First-principles data

Q: What does SevenNet-0 (machine-learned potential) give for Pb2TiSiO6 (P4/mmm) (remark: without LO-TO splitting)?
A: The top optical phonon is 679 cm-1.

Task: estimate the r²SCAN result for YSc2N3 (Immm) (at 8 GPa).
Answer: calculated smallest direct gap 0.854 eV

Q: What does PBE give for ordered AlP0.6As0.4 (R3m)?
A: The energy of formation is -0.57 eV/atom.

Q: What does PBE give for CdMn3Te4 (R3m) (under biaxial strain of +1.6% in the (0001) plane)?
A: The volume is 33.9 Å³/atom.

Q: What does PBEsol give for Sr2HfSnO6 (C2/m)?
A: The mean electron mass is 0.38 m_e.

Task: estimate the revPBE result for AgInPCl (P3m1).
Answer: mean electron mass 0.11 m_e

Q: What does r²SCAN give for NbW3 (Fm-3m)?
A: The lowest optical phonon at the zone centre (negative if imaginary) is 172.1 cm⁻¹.

Task: estimate the SevenNet-l3i5 (machine-learned potential) result for rock-salt HfC (Fm-3m).
Answer: energy of formation -1.00 eV/atom
Experimentally, it has a formation enthalpy of -209.7 kJ/mol (fcc).

Q: What does PBE0 give for ScInO3 (P63/mmc) (at 6 GPa)?
A: The calculated band gap is 4.45 eV.

Task: estimate the PBE+U result for RbGdMo2O8 (C2/c).
Answer: energy of formation -2.57 eV/atom

Q: What does LAK give for Zr3TiN4 (I4/mmm) (remark: doubtful: it includes the strain energy of another functional's geometry)?
A: The energy relative to the P4/mmm order is 3.411 meV/atom.

Task: estimate the PBE result for ordered PdNiGe0.5Si1.5 (Pm) (under biaxial strain of -2.4% in the (010) plane) (remark: doubtful).
Answer: energy relative to the unstrained cell 4.596 meV/atom

Q: What does rSCAN give for ordered Hg0.125Zn0.875Se0.125Te0.875 (Pm)?
A: The mean electron mass is 0.13 m_e.

Task: estimate the PET-OMat-S (machine-learned potential) result for Sc2V2CoCu (P4/mmm).
Answer: shear modulus (Hill average) 41.03 GPa, Young's modulus (Hill average) 108.9 GPa, elastic constant C11 142.3 GPa, elastic constant C12 70.52 GPa, elastic constant C13 93.39 GPa and elastic constant C33 151.0 GPa

Task: estimate the PBEsol result for HfCd2 (Fd-3m) (remark: doubtful).
Answer: density 11.06 g/cm³

Task: estimate the PBE0 result for Li2CoCl4 (Cmmm) (+1.6% [100] uniaxial strain, lateral dimensions fixed).
Answer: largest spin moment on one atom 2.659 μB
Measurements on unstrained Li2CoCl4 (Cmmm) find an ordered moment of 2.1 μB (for Co, 1.5 K, zero-field neutron powder diffraction).

Task: estimate the PBEsol+SOC result for ordered Sn0.5Ge0.5 (I-4m2).
Answer: volume 22.7 Å³/atom

Task: estimate the PBE+D3(BJ) result for hcp Ag (under biaxial strain of +1.5% in the (0001) plane) (remark: doubtful).
Answer: energy relative to the unstrained cell 3.977 meV/atom

Q: What does PBE give for Au?
A: The bulk modulus is 138 GPa.
In experiments on it, the bulk modulus is 173 GPa (fcc, 293 K, adiabatic, from elastic moduli).

Q: What does PBEsol give for NiRhCo2 (R-3m)?
A: The density of states within about 0.2 eV of the Fermi level is 1.344 states/eV per atom, the mean Fermi velocity is 2.882 10⁵ m/s, the spin polarisation near the Fermi level is -48.96 % and the largest spin moment on one atom is 1.766 μB.

Task: estimate the PBEsol result for ordered W0.5Mo0.5Se0.5TeS0.5 (P3m1) (under biaxial strain of +1% in the (0001) plane).
Answer: mean electron mass 0.86 m_e

Q: What does SevenNet-0 (machine-learned potential) give for PdPtPI (P3m1)?
A: The energy of formation is -0.28 eV/atom.

Task: estimate the PBEsol+U result for BaSrTi2O6 (P4/mmm) (at 3 GPa) (remark: doubtful).
Answer: hole mass (harmonic mean over directions) 1.095 m_e

Q: What does PBEsol give for ordered Mg0.4Cd0.6O (I-4m2) (lattice fixed to that of Mg2Zn3O5)?
A: The mean distance to the nearest neighbour is 1.959 Å and the mean distance from the Cd site to its 4 nearest neighbours is 2.069 Å.

Q: What does PBEsol+D3(BJ) give for AuSbTe2 (P3m1) (remark: doubtful: it includes the strain energy of another functional's geometry)?
A: The energy of formation is 0.25 eV/atom.

Q: What does PBE give for Fe2CoPt (R3m)?
A: The net moment is 1.87 μB/atom.

Task: estimate the WC result for AgCuO (Cmme).
Answer: calculated band gap 0.27 eV

Q: What does MACE-MPA-0 (machine-learned potential) give for Cr3RuAs4 (P2/m)?
A: The volume is 16.4 Å³/atom.

Task: estimate the PBE result for 4H-ZnS (P63mc) (under biaxial strain of +1.6% in the (0001) plane).
Answer: static permittivity 9.7
Measurements on unstrained ZnS (phase not stated) find a static permittivity of 8.3 (300 K).

Q: What does PBEsol give for HfZrN2 (P-1)?
A: The density of states within about 0.4 eV of the Fermi level is 0.254 states/eV per atom and the energy relative to the P-6m2 order is 0.697 meV/atom.

Q: What does r2SCAN+D3(BJ) give for SrS (Fm-3m) (lattice fixed to that of SrSe)?
A: The calculated smallest direct gap is 3.528 eV.
In experiments on unstrained SrS (NaCl type, Fm-3m), the smallest direct gap is 4.83 eV (single crystal, 2 K, direct gap at X point).

Q: What does PBE give for Mo3Fe3N (Fd-3m) (remark: not the ground state; doubtful: the run may have ended in a false, metastable or unconverged electronic or spin state)?
A: The net moment is 0.14 μB/atom.